DFT results

## Ba3NF3 (P21/m)
DFT-r2SCAN results
incompressibility: 47 GPa

## vacancy-ordered double perovskite Rb2TeBr6
r²SCAN+rVV10 results
incompressibility: 17 GPa
measured: bulk modulus = 15.2 GPa (by x-ray diffraction under pressure, on a powder)

## Cu3YBa6O11 (Cm)
DFT-r2SCAN results
incompressibility: 83 GPa

## RhNiBaP2 (I-4m2)
DFT-r2SCAN results
incompressibility: 80 GPa

## GaZnPd2Sc4 (R-3m)
DFT-r2SCAN results
incompressibility: 102 GPa

## PbAu2P2 (Cmcm)
DFT-r2SCAN results
incompressibility: 92 GPa

## AgMg3Ba (P2_1/m)
DFT-r2SCAN results
incompressibility: 30 GPa

## Rh3Sr2O8 (C2/m)
DFT-r2SCAN results
incompressibility: 127 GPa

## Ga2BaO4 (Cc)
DFT-r2SCAN results
incompressibility: 44 GPa

## Pt6RhFe2 (C2/m)
DFT-r2SCAN results
incompressibility: 242 GPa

## ZrSr7Si6O21 (R-3)
DFT-r2SCAN results
incompressibility: 89 GPa

## Zn6BaSi2 (P4/mmm)
DFT-r2SCAN results
incompressibility: 59 GPa

## RhCo2Zr3 (P4/mmm)
DFT-r2SCAN results
incompressibility: 148 GPa

## SnY (Cmcm)
DFT-r2SCAN results
incompressibility: 68 GPa

## Ba2LaCu2CoO7 (Pmmm)
r²SCAN+U results
incompressibility: 120 GPa

## LaIr2SnSb (P4/nmm)
DFT-r2SCAN results
incompressibility: 143 GPa